Simulation summary

- orthorhombic MnCoSi (space group Pnma, No. 62): DFT-PBE mean density of states in a window of roughly ±0.4 eV centred on E_F 0.719 states/eV per atom, spin polarization near the Fermi level -17.46 %, highest spin magnetic moment among all atomic sites 2.661 μB [measured: ordered moment 2.2 μB (for Mn, roughly, in the non-collinear state)]
- trigonal PbSi5Ge6 (space group P3m1, No. 156): DFT-PBEsol (remark: doubtful) mean density of states in a window of roughly ±0.4 eV centred on E_F 0.128 states/eV per atom
- VZr7N8 (space group P-3m1): DFT-PBEsol mean density of states in a window of roughly ±0.4 eV centred on E_F 0.369 states/eV per atom, spin polarization near the Fermi level 15.76 %, highest spin magnetic moment among all atomic sites 1.531 μB
- rhombohedral Ta8C5 (space group R-3m, No. 166): PBEsol+SOC mean density of states in a window of roughly ±0.4 eV centred on E_F 0.417 states/eV per atom
- trigonal HfZrNbN3 (space group P-3m1, No. 164), ε_[11-20] = +1%, uniaxial: DFT-PBE mean density of states in a window of roughly ±0.4 eV centred on E_F 0.399 states/eV per atom, elastic strain energy 0.943 meV per atom, uniaxial stress (tension positive) 2.825 GPa
- W3PtS8 (space group P-6m2): PBE+D3(BJ) mean density of states in a window of roughly ±0.4 eV centred on E_F 0.248 states/eV per atom
- pyrite-type PdSe2, cubic FeS2 (pyrite) type input geometry: rVV10 mean density of states in a window of roughly ±0.4 eV centred on E_F 0.589 states/eV per atom, Hill-averaged shear modulus G_H 17.02 GPa, E_Hill 47.77 GPa, C11 97.37 GPa, C12 75.25 GPa, C44 22.71 GPa
- monoclinic CoSb2 (space group P2_1/c, No. 14), (001) biaxial strain, ε = +3%: DFT-PBEsol mean density of states in a window of roughly ±0.4 eV centred on E_F 0.327 states/eV per atom, elastic strain energy 25.62 meV per atom, mean biaxial stress (tension positive) 6.748 GPa
- tetragonal ZrTiCu2 (space group P4mm, No. 99): DFT (LDA) mean density of states in a window of roughly ±0.4 eV centred on E_F 1.218 states/eV per atom, highest spin magnetic moment among all atomic sites 0.000 μB, spin polarization near the Fermi level -0.48 %
- orthorhombic VPO4 (space group Cmcm, No. 63): DFT-PBEsol (remark: not the ground state; doubtful) mean density of states in a window of roughly ±0.4 eV centred on E_F 0.451 states/eV per atom, spin polarization near the Fermi level 99.96 %
- MnP-type FeP (space group Pnma, No. 62): DFT-PBEsol mean density of states in a window of roughly ±0.4 eV centred on E_F 0.444 states/eV per atom, highest spin magnetic moment among all atomic sites 0.618 μB [measured: ordered moment 0.4 μB (for Fe, roughly, by neutron diffraction)]
- trigonal Ga6N3AsP2 (space group P31m, No. 157): LAK mean density of states in a window of roughly ±0.4 eV centred on E_F 0.060 states/eV per atom
- tetragonal AuAlTe2 (space group I4/mcm, No. 140), at the lattice parameters of AuGaTe2: DFT-PBE mean density of states in a window of roughly ±0.4 eV centred on E_F 0.481 states/eV per atom
- Hf3Mo3C2N4 (space group P3m1): DFT (LDA) mean density of states in a window of roughly ±0.4 eV centred on E_F 0.406 states/eV per atom
- monoclinic CrMoN2 (space group Cm, No. 8), (100) biaxial strain, ε = -1.2%: DFT-PBEsol (remark: doubtful: the cells may differ in a second way, such as a distortion that only some of them made, so their differences needn't come from the stated change) mean density of states in a window of roughly ±0.4 eV centred on E_F 0.510 states/eV per atom, elastic strain energy 4.240 meV per atom
- hexagonal Pd6Si2Ge (space group P-62m, No. 189): revTPSS mean density of states in a window of roughly ±0.4 eV centred on E_F 0.201 states/eV per atom